First-principles data

Sc2 Y3 (C2/c, no. 15) by r2SCAN -> volume 30 Å³/atom
Mg3Cd4ZnO8 (Pmm2) by MACE-MPA-0 (machine-learned potential) -> bulk modulus B 135 GPa
Au1 Co4 Sc1 (F-43m, no. 216), gallium-on-gold substitution (GaAu), 1 in 4 by vdW-DF2 (remark: doubtful) -> net magnetic moment of the simulation cell (spin only) 20.48 μB
Nb1 Te6 Zr2 (C2/m, no. 12) by LDA -> average DOS within approximately ±0.2 eV of the Fermi level 0.537 states/eV per atom
ZrTa5C6 (Cmmm), (010) surface, 13.4 Å film by r2SCAN -> average DOS within approximately ±0.2 eV of the Fermi level 0.290 states/eV per atom
As4 Ga6 In1 P3 (R3m, no. 160) by revPBE0 -> calculated largest eigenvalue gap in the neighborhood of the Fermi level 2.226 eV, calculated energy gap between occupied and unoccupied states 2.226 eV
Ca2 Ni2 Zn1 (100) surface (Immm, no. 71), 4.1 Å film by LDA -> average DOS within approximately ±0.2 eV of the Fermi level 0.606 states/eV per atom
Hg1 S2 Zn1 (Pna2₁, no. 33) by PBEsol -> average electron effective mass 0.08 mₑ
Hf2Ta2C3N (Pmmm) by PBEsol -> average DOS within approximately ±0.4 eV of the Fermi level 0.236 states/eV per atom
YLuSc2O6 (R3), neutral Sc-on-Lu antisite, 40-atom cell by r²SCAN+D3(BJ)-ATM+SOC -> calculated largest eigenvalue gap in the neighborhood of the Fermi level 4.807 eV, calculated energy gap between occupied and unoccupied states 4.807 eV
As1 Ru1 Se1 (001) surface (P2₁/c, no. 14), 14.1 Å film by PBEsol (remark: doubtful) -> work function 4.9 eV
C4 Nb1 Ti4 (I4/m, no. 87), boron-on-carbon substitution (BC), 1 in 16 by HSE06 (remark: doubtful: it includes the strain energy of another functional's geometry) -> substitution energy 1.1 eV
In1 Pu1 (110) surface (P4/mmm, no. 123), 11.0 Å film by PBEsol+SOC -> work function 3.7 eV
Ca2 Cr1 O7 P1 (Cm, no. 8) by HISS -> calculated energy gap between occupied and unoccupied states 3.358 eV, largest local spin magnetic moment μ_spin 0.850 μB
Pt2 S3 Se1, neutral sulfur antisite on the selenium site (SSe) in a sheet, 36-atom cell by optPBE-vdW -> calculated largest eigenvalue gap in the neighborhood of the Fermi level 1.627 eV, calculated energy gap between occupied and unoccupied states 1.627 eV
In6PSb5 (Cm), neutral P-on-Sb antisite (site 2 of 5), 36-atom cell, from the pure elements by HSE06 (remark: doubtful: it includes the strain energy of another functional's geometry) -> defect formation enthalpy ΔHf 0.2 eV
Cd1 K2 S4 Sn1 (100) surface (C2, no. 5), 7.1 Å film by mBEEF (remark: doubtful: it includes the strain energy of another functional's geometry) -> surface formation energy 0.3 J m⁻²
Al6 Cu3 Ni1 (P3m1, no. 156) by PET-OMat-S (machine-learned potential) -> elastic constant C44 56.59 GPa, VRH Poisson's ratio 0.268, polycrystalline longitudinal sound velocity 6.430 km s⁻¹, isotropic aggregate VS 3.618 km s⁻¹, Debye temperature ΘD from the average sound velocity 491.1 K
Ti2C (Fd-3m) by PBEsol -> average DOS within approximately ±0.4 eV of the Fermi level 0.528 states/eV per atom
Fe3 Nb2 Zn3 Zr4 (C2/m, no. 12) by PBEsol+DMFT -> long-time d-shell moment in the paramagnet (maximum over sites) 0.969 μB, largest instantaneous d-shell magnetic moment 1.937 μB, QP mass enhancement 2.075
Al1 As2 In3 N2 (010) surface (Cm, no. 8), 3.6 Å film by PBEsol -> ionization potential 5.3 eV
Mo4 Nb3 Ta3 W4 (Cmmm, no. 65) by r2SCAN -> theoretical density 13.86 g/cm3, average nearest-neighbor distance 2.727 Å, length of lattice vector a 4.589 Å, b 31.64 Å, unit-cell parameter c 3.202 Å, mean nearest-neighbour (NN) distance of tantalum for a coordination number of 8 2.810 Å
La1 O4 Sb1 (001) surface (I4₁/a, no. 88), 8.7 Å film by PBEsol -> ionization potential 7.1 eV
Nb2CuZn3 (P63/mmc), (10-10) surface, 8.7 Å film by HSE06 (remark: doubtful: it includes the strain energy of another functional's geometry) -> surface formation energy 1.8 J m⁻²
B1 Co6 Zr2 (Fm-3m, no. 225), copper-on-cobalt substitution (CuCo), 1 in 24 by HSE06 (remark: doubtful: the cell isn't fully relaxed) -> average DOS within approximately ±0.4 eV of the Fermi level 0.276 states/eV per atom, spin polarisation in the vicinity of the Fermi level -11.54 %, net magnetic moment of the simulation cell (spin only) 21.32 μB, largest local spin magnetic moment μ_spin 1.599 μB
F1 Lu1 O3 Se1 (010) surface (P2₁/m, no. 11), 6.9 Å film by r²SCAN+D4 -> calculated minimum direct energy gap 4.913 eV
M'-YTaO₄ by evGW0@r²SCAN -> calculated largest eigenvalue gap in the neighborhood of the Fermi level 6.240 eV, calculated energy gap between occupied and unoccupied states 6.240 eV; vs measured: optical gap 5.1 eV (at an unstated temperature, from absorption and luminescence, on a powder)
Ta1 Ti3 (100) surface (Imm2, no. 44), 5.6 Å film by EAM (force field) -> surface formation energy 1.7 J m⁻²
SrAg6Zn6 (C2/m), neutral Zn vacancy (site 1 of 2), 26-atom cell, from the pure elements by MACE-MPA-0 (machine-learned potential) -> defect formation enthalpy ΔHf 0.8 eV
Al3 Co1 La3 Sn2 (P31m, no. 157) by SG4 -> average DOS within approximately ±0.4 eV of the Fermi level 0.567 states/eV per atom
In2 Pt2 Sr1 (P2₁/m, no. 11) by r²SCAN+D3(BJ)-ATM -> heat of formation -0.8 eV/atom
ZnC₄H₄O₄ (C2, no. 5), nitrogen-on-carbon substitution (NC) (3-fold site), 1 in 16 by HSE06 -> substitution energy 3.9 eV